Computed values

Task: estimate the DFT-PBEsol result for a Si-on-N substitution in Al$_2$NP [R-3m, rhombohedral] (1 of 7 replaced).
Answer: density of states within about 0.4 eV of the Fermi level 0.186 states/eV per atom

Task: estimate the DFT-PBEsol result for Pb substituting for Si in beta-tin Si [I41/amd] (1 in 32).
Answer: density of states within about 0.4 eV of the Fermi level 0.354 states/eV per atom

Task: estimate the rSCAN result for A15 Mo$_3$Re.
Answer: density of states within about 0.4 eV of the Fermi level 0.762 states/eV per atom

Q: What does DFT-r2SCAN give for a neutral P antisite on the Co site in CaCo$_2$P$_2$ [I4/mmm, tetragonal] (25-atom host supercell)?
A: The density of states within about 0.4 eV of the Fermi level is 0.417 states/eV per atom, the spin polarisation near the Fermi level is 7.89 % and the largest spin moment on one atom is 0.750 μB.

Task: estimate the optB88-vdW result for a Zr-on-Sr substitution in Ag$_2$Sr [Imma, orthorhombic] (1 of 8 replaced).
Answer: density of states within about 0.4 eV of the Fermi level 0.555 states/eV per atom

Q: What does PBE+D3(BJ) give for ReW2MoTe8 [Pm]?
A: The density of states within about 0.4 eV of the Fermi level is 0.393 states/eV per atom.

Q: What does DFT-PBEsol give for a Ga-on-Si substitution in CdH$_6$Si [R-3, rhombohedral] (1 of 4 replaced)?
A: The density of states within about 0.4 eV of the Fermi level is 0.108 states/eV per atom.

Q: What does rev-vdW-DF2 give for a neutral Co vacancy defect (site 1 of 2) in Co$_3$NiSi$_8$ [I4/mmm, tetragonal] (24-atom host supercell)?
A: The density of states within about 0.4 eV of the Fermi level is 0.281 states/eV per atom.

Task: estimate the DFT-PBE result for neutral O in an interstitial position in Ge$_7$Sn [P-43m, cubic] (32-atom host supercell).
Answer: density of states within about 0.4 eV of the Fermi level 0.056 states/eV per atom

Task: estimate the DFT-PBEsol result for a Zn-on-Al substitution in AlGa$_2$PSb$_2$ [P3m1, trigonal] (1 of 4 replaced).
Answer: density of states within about 0.4 eV of the Fermi level 0.135 states/eV per atom

Task: estimate the DFT-PBE result for a neutral Si vacancy defect in tantalum disilicide [P3$_2$12, trigonal] (27-atom host supercell).
Answer: density of states within about 0.4 eV of the Fermi level 0.307 states/eV per atom

Q: What does DFT-PBEsol give for B1 yttrium antimonide?
A: The density of states within about 0.4 eV of the Fermi level is 0.170 states/eV per atom.

Q: What does DFT-PBEsol give for TiNbB4 [P6/mmm]?
A: The density of states within about 0.4 eV of the Fermi level is 0.249 states/eV per atom.

Q: What does DFT-r2SCAN give for a neutral Ni vacancy (4-fold site) in Ni2P [P31m] (27-atom cell)?
A: The density of states within about 0.4 eV of the Fermi level is 0.537 states/eV per atom.

Q: What does DFT (LDA) give for a neutral O vacancy defect in AuInO$_2$ [R-3m, rhombohedral] (28-atom host supercell)?
A: The density of states within about 0.4 eV of the Fermi level is 0.025 states/eV per atom.

Q: What does rSCAN give for NiCuAl2 [P4/mmm]?
A: The density of states within about 0.4 eV of the Fermi level is 0.221 states/eV per atom.

Task: estimate the DFT-PBE result for a C-on-N substitution in MoN$_2$Ti [P-6m2, hexagonal] (5.56% C-doped, under +0.8% (0001) epitaxial strain).
Answer: density of states within about 0.4 eV of the Fermi level 0.364 states/eV per atom

Task: estimate the DFT-PBEsol result for TiIn3O6 [R3] (remark: doubtful).
Answer: density of states within about 0.4 eV of the Fermi level 0.280 states/eV per atom and spin polarisation near the Fermi level 34.67 %

Task: estimate the DFT-r2SCAN result for MoN$_2$Ru [P6$_3$/mmc, hexagonal].
Answer: density of states within about 0.4 eV of the Fermi level 0.732 states/eV per atom

Q: What does DFT-PBEsol give for Hf substituting for Y in C14 YOs2 [P63/mmc] (25% Hf)?
A: The density of states within about 0.4 eV of the Fermi level is 0.924 states/eV per atom.

Task: estimate the DFT-PBEsol result for Heusler TiFe2Sn [Fm-3m].
Answer: density of states within about 0.4 eV of the Fermi level 0.407 states/eV per atom

Task: estimate the DFT (LDA) result for the (010) surface of orthorhombic PtSi [Pnma] (3.6 Å film) (remark: doubtful).
Answer: density of states within about 0.4 eV of the Fermi level 0.541 states/eV per atom

Task: estimate the DFT-r2SCAN result for a Bi-on-Te substitution in NbSe$_3$TeW [P3m1, trigonal] (Bi doping level: 11.1%).
Answer: density of states within about 0.4 eV of the Fermi level 0.347 states/eV per atom

Task: estimate the DFT-r2SCAN result for CoFe$_4$Ni$_2$Pd [Amm2, orthorhombic].
Answer: density of states within about 0.4 eV of the Fermi level 0.743 states/eV per atom, spin polarisation near the Fermi level -65.02 % and largest spin moment on one atom 3.022 μB

Q: What does DFT-PBEsol give for a Mn-on-Ti substitution in C15 Co$_2$Ti (1 of 8 replaced) (remark: doubtful: the average over energy may be far from the value at the Fermi level itself, and can even change the other way)?
A: The density of states within about 0.4 eV of the Fermi level is 1.385 states/eV per atom.

Task: estimate the DFT (LDA) result for Co substituting for Pt (next to 5 Al, 3 Cu and 3 Pt) in Pt2CuAl2 [P3m1] (1 in 12).
Answer: density of states within about 0.4 eV of the Fermi level 0.458 states/eV per atom

Task: estimate the DFT-PBEsol result for neutral interstitial B in yttrium hexaboride [Pm-3m, cubic] (28-atom host supercell).
Answer: density of states within about 0.4 eV of the Fermi level 0.104 states/eV per atom

Task: estimate the DFT-PBEsol result for aluminum [Fm-3m, cubic].
Answer: density of states within about 0.4 eV of the Fermi level 0.408 states/eV per atom, Drude plasma energy (mean over directions) 12.45 eV and resistivity times mean free path, ρλ (mean over directions) 5.019 10⁻¹⁶ Ω m²
In the lab, it shows a plasma energy of 15.1 eV (Drude plasma energy) and a product of resistivity and mean free path of 7.6 10⁻¹⁶ Ω m² (single crystal, by Fuchs' model, residual resistivity against thickness).

Q: What does DFT-PBE give for selenium [Pbam, orthorhombic] (remark: doubtful)?
A: The density of states within about 0.4 eV of the Fermi level is 0.426 states/eV per atom.

Task: estimate the DFT-PBEsol result for BaCaGa$_8$ [Cmmm, orthorhombic].
Answer: density of states within about 0.4 eV of the Fermi level 0.288 states/eV per atom

Task: estimate the revTPSS result for a Si-on-Ge substitution in Al$_2$Ge$_2$Y [P-3m1, trigonal] (1 of 12 replaced).
Answer: density of states within about 0.4 eV of the Fermi level 0.306 states/eV per atom

Task: estimate the DFT-PBE result for a neutral Li vacancy defect in B$_2$C$_4$Li [Cmmm, orthorhombic] (28-atom host supercell).
Answer: density of states within about 0.4 eV of the Fermi level 0.223 states/eV per atom